S4Se2Sn3 in P-3m1, niobium dopant on a tin site (NbSn) (next to 6 S), 1 out of 12 | PBE+D3(BJ) | substitution energy E_sub -1.01 eV
aluminum niobium oxide (AlNbO4) in Pbcn, (010) face, 11.3-Å-thick slab | DFT-PBEsol | specific surface energy 1.15 J m⁻²
alpha-MoSi2, (110) face, 9.0-Å-thick slab | vdW-DF-C09 | WF 4.21 eV; vs experiment: MoSi2 (I4/mmm): work function = 4.5 eV
AlAs5Ga5P in Pm, iron dopant on a gallium site (FeGa) (site 1 of 5), 1 out of 10 | DFT-PBE (remark: doubtful) | substitution energy E_sub 1.75 eV
bcc Sr, (001) face, 16.3-Å-thick slab | r2SCAN+rVV10 (remark: doubtful: it includes the strain energy of another functional's geometry) | specific surface energy 0.43 J m⁻²
NbMo3Se8 in Pmm2, neutral Mo vacancy (site 3 of 3), 24-atom cell, from the pure elements | vdW-DF2 (remark: doubtful: it includes the strain energy of another functional's geometry) | formation energy 3.65 eV
α-TeO2 in P41212, neutral H interstitial, 24-atom cell | revPBE+D3(BJ) | calculated largest energy gap near the Fermi level 2.642 eV | calculated highest occupied to lowest unoccupied eigenvalue gap 0.000 eV; vs experiment: undoped TeO2 (P43212): band gap = 3.69 eV (powder, 295 K, diffuse reflectance)
strontium magnesium nitride (SrMg2N2) in P-3m1, (11-20) face, 7.3-Å-thick slab | WC | E_vac − E_VBM 3.40 eV
ordered SnS0.5Se1.5 in Pm, atomically thin sheet, 2 monolayers | PBE+D3(BJ) | reciprocal of the direction-averaged inverse hole effective mass 0.399 m_e
La-Ga compound LaGa2, (10-11) slab, approximately 9 Å thick | DFT-PBE | cell parameter a 4.347 Å | unit cell dimension b 11.66 Å | mean nearest-neighbour distance 2.751 Å | height difference Δz between the highest and lowest atoms 6.427 Å
gallium niobium silicide (GaNbSi2) in P2_1 | MACE-MPA-0 (machine-learned potential) | atomic volume 15.1 Å³/atom
GaAlN2 in Pmn21, (100) surface, 7.9 Å film | DFT (LDA) | conduction band minimum below the vacuum level 3.94 eV
sodium aluminum silicide (NaAlSi), (100) slab, ca. 8 Å thick, outermost aluminum exchanged for tin | DFT-r2SCAN | WF 3.80 eV
spinel Al2S4Zn, neutral missing zinc atom (VZn), cell size N_atoms = 28 | DFT-PBE (remark: doubtful: the moment doesn't fit the electron count, so bands are partly filled on this k-mesh) | calculated largest energy gap near the Fermi level 2.273 eV | calculated highest occupied to lowest unoccupied eigenvalue gap 0.000 eV; vs experiment: undoped Al2S4Zn (spinel, Fd-3m): band gap = 3.42 eV
STeW in R3m, atomically thin sheet, 4 monolayers | PBE+D3(BJ) (remark: doubtful) | WF 5.73 eV
CrLiSSe in R3m, (11-20) face, 7.2-Å-thick slab | AM05 | net magnetic moment μ 0.75 μB per atom